formula	symmetry	system	functional	remark	top optical phonon [cm-1]	expt.
SrCaBi2O6	R3	-1.5% biaxial strain in the (10-10) plane	PBEsol	without LO-TO splitting	601	-
BaCa2Zn2	Cmmm	-	PBEsol	without LO-TO splitting	173	-
ZrTi2InC	P4/mmm	-	PET-OMat-S (machine-learned potential)	without LO-TO splitting	606	-
fluorite-type SrCl2	-	uniaxial strain ∥ [110]: -2.4%, transverse dimensions constant	r2SCAN+D3(BJ)	without LO-TO splitting	199	-
HgSb2Se2Cl2	C2/m	biaxially strained by +2.4% in the (001) plane	r²SCAN	without LO-TO splitting	215	-
CuSe	Pmmn	-	HSE06+D3(BJ)	without LO-TO splitting	250	CuSe (hexagonal CuSe, P63/mmc): highest zone-centre phonon 262 cm⁻¹ (powder, micro-Raman spectroscopy)
CaMoAsO6	P312	-	PBEsol	doubtful; without LO-TO splitting	712	-
Fe2GaGe	Fm-3m	-	PBEsol	without LO-TO splitting	251	-
HfVSi2O7	C2	under 3 GPa pressure	PBEsol	without LO-TO splitting	1182	-
Cs3KAuI2Cl	Pm	-	PBEsol	without LO-TO splitting	114	-
Hg2Zn3S2Te3	R3m	+1% biaxial strain in the (10-10) plane, other dimensions held	r²SCAN	without LO-TO splitting	309	-
zinc blende GaAs	-	-	SG4	without LO-TO splitting	265	highest zone-centre phonon 269.1 cm⁻¹ (polycrystal, 295 K, micro-Raman)
B5N4As	Imm2	-	PBEsol	without LO-TO splitting	1087	-
TiTaIr2	Pm	-	SevenNet-l3i5 (machine-learned potential)	doubtful; without LO-TO splitting	174	-
K2TlVSe4	I-42m	under 1.5 GPa pressure	PBEsol	without LO-TO splitting	377	-
HfZr3O	Pm-3m	-	PBEsol	without LO-TO splitting	476	-